In experiments on unstrained SiC (3-layer polytype, F-43m), the highest zone-centre phonon is 795 cm⁻¹ (Raman). Within DFT (PBE), 4H-SiC (+1.2% biaxial strain in the (0001) plane) (remark: without LO-TO splitting) is found to have an ω_max(Γ) of 883 1/cm. Within revPBE, TiPt [Pm-3m, No. 221] (on the lattice of TiFe) is found to have a calculated electronic band gap of 0.00 eV. Within PET-MAD-S 1.6 (machine-learned potential), Mg3GaP [Pm-3m, No. 221] is found to have a V/N of 22.7 Å³/atom. TiTaNbC3 [P-3m1, No. 164] (P-3m1 order with 33% unlike pairs) was studied in DFT (PBE), where its cell parameter a equals 3.139 Å, its lattice constant c equals 15.33 Å, its theoretical density equals 9.084 g/cc and its mean NN distance equals 2.208 Å. Within DFT (PBE), AgCd2GaO4 [P2/m, No. 10] is found to have a ΔH_f of -1.01 eV atom⁻¹. Within LDA+U, MnPSe3 [C2/m] (on the lattice of MnPS3) is found to have a net spin moment of 0.00 μB/atom. As measured, SiO2 (P42/mnm) has an optical gap of 8.75 eV (single crystal, 290 K, optical absorption threshold). Within GW (G₀W₀@PBEsol), stishovite (SiO2) [P4_2/mnm, No. 136] is found to have a calculated lowest direct band-gap energy E_dir of 8.453 eV. ScGaAl2O6 [R3, No. 146] was studied in DFT (PBE) (remark: doubtful: it includes the strain energy of another functional's geometry), where its ΔH_f equals -2.76 eV atom⁻¹. GeZrO3 [I4/m, No. 87] (at 1 GPa) was studied in HSE06@PBE, where its calculated electronic band gap equals 2.87 eV. Within DFT (PBE), W3VS8 [Pmm2, No. 25] (+1.6% uniaxial strain along [100]) is found to have a DOS within ~0.4 eV of E_F of 0.234 states/eV per atom. In experiments on AlAs (F-43m), the highest zone-centre phonon is 363 cm⁻¹ (zinc blende, Raman). zincblende AlAs was studied in DFT (PBEsol) (remark: without LO-TO splitting), where its ω_max(Γ) equals 353 1/cm. B2NP [R3m] was studied in PBE0, where its calculated electronic band gap equals 1.72 eV.